Computed values

Compound  Symmetry  System  Method  Cell volume per atom [Å^3/atom]  experiment
hafnium orthosilicate  I41/amd  uniaxially strained by +1% along [001]  MACE-MPA-0 (machine-learned potential)  11.0  unstrained HfSiO4 (I41/amd): volume 10.73 Å³/atom (diffraction)
ZnCuAgGeTe4  I-4  -  SevenNet-0 (machine-learned potential)  29.7  -